Li₂PtGa (F-43m) was studied in PBE, where its theoretical density equals 8.28 g cm⁻³, its ΔE vs. competing phases equals -124 meV per atom, its cohesive energy equals 3.50 eV per atom and its Fermi-level density of states equals 0.35 per eV per atom. Within r²SCAN+rVV10, PbIr2Se3 (P21) is found to have an atomic volume of 19.5 A^3/atom. Na₄CuMn₅O₁₀ (P-1) was studied in r2SCAN, where its ΔE_f equals -1.91 eV per atom. AgBiI₄ (P2/m) was studied in r2SCAN, where its ε_∞ (r2SCAN) equals 6.04. LuCl₃ (R-3) was studied in PBE, where its computed lowest direct bandgap equals 5.38 eV. Sc₂Pt₂Al (Immm) (spin-restricted) was studied in r2SCAN, where its ΔE_f equals -1.20 eV per atom. Sc4Rh (P21/c) (no spin) was studied in PBE, where its ΔE_f equals -0.41 eV per atom. Within r2SCAN, Pt₂ZrAl (Fm-3m) is found to have a computed VBM–CBM gap of 0.00 eV. Nd₂O₃ (Pnma) was studied in a learned potential, on a structure that the potential relaxed and DFT didn't, where its volume of the MLFF-optimized structure without DFT optimization equals 14.23 A^3/atom, its formation energy from a machine-learning potential on its own relaxed structure without DFT relaxation equals -3.678 eV per atom and its MLIP energy above competing phases (MLIP-relaxed structure, no DFT relaxation) equals 61 meV per atom. In the lab, Nd2O3 (A, P-3m1) shows a formation enthalpy of -1784 kJ/mol (298 K). In the lab, Nd2O3 (P321) shows a volume of 15.35 Å³/atom (diffraction). Sr₂SeI₂ (P-3m1) was studied in vdW-DF3-opt2, where its atomic volume equals 38.0 A^3/atom. Within r2SCAN, orthorhombic perovskite NaTaO₃ (Pnma) is found to have a theoretical density of 7.15 g cm⁻³, a ΔE vs. competing phases of -98 meV per atom and a cohesive energy of 6.41 eV per atom. In experiments on NaTaO3 (Pnma), the density is 7.127 g/cm³ (single crystal). Within PBE, HfIr2Be3 (P6/mmm) is found to have a modulus of rigidity (G) of 74.9 GPa and a Young's modulus of 199 GPa. Ac₂MgVO₆ (Pmna) was studied in r²SCAN+U, where its theoretical density equals 8.29 g cm⁻³ and its ΔE vs. competing phases equals 29 meV per atom. Within HSE06, KAc₅Bi₄S₂ (P-3m1) is found to have a computed lowest direct bandgap of 0.82 eV. MnFeO2 (Pmc21) was studied in r²SCAN+U, where its computed lowest direct bandgap equals 0.46 eV. Within PBE, CrRhP (P-62m) is found to have a net magnetization of 0.00 μB/atom.